r2SCAN gives PbSnTe2 (P4/mmm) a computed Eg^dir of 0.221 eV.
HSE06 predicts that RbKLiAs (P21/m) has a computed Eg^dir of 1.454 eV.
HSE06+D3(BJ) predicts that C4F12O5Sb2 (C2/c) (1 GPa) has a computed Eg^dir of 6.304 eV.
LDA predicts that Ga3PAs2 (I-4m2) has a computed Eg^dir of 0.827 eV.
SCAN+rVV10 gives CSe2 (Cmce) (0.5 GPa) a computed Eg^dir of 2.077 eV.
HSE06 gives TaLaO4 (Cmc21) (+3% axial strain in the [100] direction) a computed Eg^dir of 4.740 eV.
SCAN predicts that Cu2InAlSSe3 (P1) has a computed Eg^dir of 0.754 eV.
GW (G0W0@PBE) predicts that AuLiH2S2 (Pm) has a computed Eg^dir of 1.644 eV.
RS-DDH gives CH8N4O4Te (P-1) (-2% biaxial strain in the (100) plane) a computed Eg^dir of 6.246 eV.
LAK gives Ga4SbP3 (P63mc) a computed Eg^dir of 1.130 eV.
DD-r2SCANH predicts that C6H6BIO2 (P-1) (1 GPa) has a computed Eg^dir of 5.598 eV.
HSE06+D3(BJ) gives CAl4Br6O (R3m) a computed Eg^dir of 2.977 eV.
QSGW gives Pb2ZrTiO6 (P4/mmm) a computed Eg^dir of 3.264 eV and a median of the energy distribution of optical transitions of 7.533 eV.
HSE06 gives Cu2CaS2 (P-3m1) a computed Eg^dir of 2.377 eV and a directionally averaged hole effective mass (harmonic mean) of 0.461 mₑ.
HSE06 predicts that CaZnOS (P63mc) has a computed Eg^dir of 4.131 eV. In the lab, CaZnOS (P63mc) shows a band gap of 3.7 eV (hexagonal).
LDA gives La7YO12 (Pm) (at 12 GPa) a computed Eg^dir of 2.474 eV.
HSE06 predicts that TiZr3O8 (I-42m) ((001) biaxial strain, ε∥ = +1.6%, ε⊥ = 0) has a computed Eg^dir of 5.106 eV.
PBEsol predicts that FeBa2H6 (Fm-3m) has a computed Eg^dir of 1.112 eV.
HSE06 predicts that LaYSiN2O2 (P3m1) has a computed Eg^dir of 2.304 eV and a directionally averaged hole effective mass (harmonic mean) of 1.643 mₑ.
WC gives CdZn5GeO8 (Immm) (constrained to the Zn5CdSnO8 lattice) a computed Eg^dir of 0.376 eV.
HSE06 gives Bi2BaO4 (Fd-3m) (constrained to the BaLu2O4 lattice) a computed Eg^dir of 2.200 eV.
HISS predicts that Ar (R-3m) has a computed Eg^dir of 11.08 eV. As measured, Ar (solid, Fm-3m) has a band gap of 14.16 eV (4.2 K, exciton absorption series limit).
PBEsol0 predicts that alpha-GeSe has a computed Eg^dir of 2.069 eV. Experiment gives GeSe (Pnma) a smallest direct gap of 1.21 eV (orthorhombic layered, 300 K, photoreflectance).
r2SCANh gives Al3InBN5 (Cm) a computed Eg^dir of 3.432 eV.
HSE06 gives BaKP (F-43m) ((110) biaxial strain, ε∥ = +2.4%, ε⊥ = 0) a computed Eg^dir of 2.001 eV, an energy difference ΔE with respect to the unstrained lattice of 7.263 meV/atom and an average in-plane stress (tensile positive) of 1.308 GPa.
LDA gives B8 BaO a computed Eg^dir of 2.319 eV. In the lab, BaO (NaCl type, Fm-3m) shows a smallest direct gap of 3.98 eV (single crystal, 2 K, direct gap at X point).
B1WC gives CO2 (Pbcn) (2 GPa) a computed Eg^dir of 8.331 eV.
HSE06 predicts that CaNaAuGeS4 (C2) (-4.5% biaxial strain in the (010) plane, other dimensions held) has a computed Eg^dir of 2.599 eV, a directionally averaged hole effective mass (harmonic mean) of 0.771 mₑ and an average in-plane stress (tensile positive) of -5.281 GPa.
r2SCAN predicts that ZnHgSSe (R3m) has a computed Eg^dir of 0.655 eV.
r2SCAN gives AlCa2BaO4F (I4/mcm) a computed Eg^dir of 5.345 eV.
r2SCAN+D3(BJ) gives monoclinic benzene (C6H6) (P21/c) (1 GPa) a computed Eg^dir of 4.488 eV.
PBEsol+SOC predicts that MgRb2H4 (I4/mmm) has a computed Eg^dir of 3.463 eV.